Calculated properties

HSE06 predicts that Ca2La2In2N (I41/amd) has a computed band gap of 0.00 eV.
G0W0 with spin-orbit coupling predicts that LiSrAs (Pnma) has a computed band gap of 2.16 eV.
HSE06 gives BiSb3Te6 (Pm) a computed band gap of 0.55 eV. In experiments on BiSb3Te6 (alloy, R-3m), the band gap is 0.17 eV (FTIR absorption edge).
an optimally tuned hybrid with spin-orbit coupling predicts that wurtzite-stannite Cu2CdSiS4 has a computed band gap of 2.65 eV. When it is measured, the band gap is 2.45 eV (orthorhombic).
r2SCAN gives Y6OsO12 (R-3) a computed band gap of 0.26 eV.
HSE06 gives Sr6CdHf(BO3)6 (R-3) a computed band gap of 6.01 eV.
DD-r2SCANH with spin-orbit coupling gives defect chalcopyrite HgAl2Te4 a computed band gap of 1.84 eV.
DD-RSH-CAM with spin-orbit coupling gives LiNbO3-type zinc tin trioxide (R3c) a computed band gap of 4.46 eV. In experiments on it, the band gap is 3.4 eV.
r2SCAN gives CuMgS3 (C2/c) a computed band gap of 0.37 eV.
r2SCAN+rVV10 gives Y2CuTe (Cmcm) a computed band gap of 0.00 eV.
HSE06 gives CdBe2Se3 (Fdd2) a computed band gap of 3.39 eV.
HSE06 predicts that Cd4OSe3 (P-43m) has a computed band gap of 0.78 eV.
r2SCAN predicts that La2Mn3IrSi4 (P-4m2) has a computed band gap of 0.00 eV.
r2SCAN predicts that Mg7Ga (Fm-3m) has a computed band gap of 0.00 eV.
HSE06 predicts that ZrGe2O6 (Pbcn) has a computed band gap of 4.87 eV.
HSE06 predicts that pyrochlore Lu2V2O7 has a computed band gap of 2.09 eV.
DD-r2SCANH with spin-orbit coupling gives Sr4Ta2O9 (P-3c1) a computed band gap of 7.09 eV. Experimentally, Sr4Ta2O9 (cubic) has a band gap of 4.81 eV (powder).
HSE06 predicts that Bi2ScSe4Cl (C2/m) has a computed band gap of 1.80 eV.
r2SCANh predicts that LuTiTaO6 (P21/c) has a computed band gap of 4.86 eV.
r2SCAN+rVV10 gives DyP (Fm-3m) (remark: 4f levels left out) a computed band gap of 0.00 eV.
HSE06 predicts that pseudocubic Si3P4 (P-43m) has a computed band gap of 1.01 eV.
HSE06 gives ZnSnSbP (Cc) a computed band gap of 0.86 eV.
HSE06 gives RhV2S4 (C2/m) a computed band gap of 0.00 eV.
HSE06 predicts that O3-NaScO2 has a computed band gap of 5.83 eV.
HSE06 gives TiSi2O6 (C2/c) a computed band gap of 5.22 eV.
r2SCANh predicts that Ti2VO4 (C2/c) has a computed band gap of 1.29 eV.
HSE06 gives LaCuTeS (P21/c) a computed band gap of 1.05 eV.
HSE06 predicts that K6CoS4 (P63mc) has a computed band gap of 2.84 eV.
HSE06 gives aluminium oxide hydroxide (AlO(OH)) (Pmn21) a computed band gap of 7.90 eV.
HSE06 gives aluminium monotelluride (AlTe) (P63/mmc) a computed band gap of 1.47 eV.
HSE06 gives K2LiBO3 (C2) a computed band gap of 5.52 eV.
HSE06 predicts that SrYF5 (C2/c) has a computed band gap of 9.53 eV.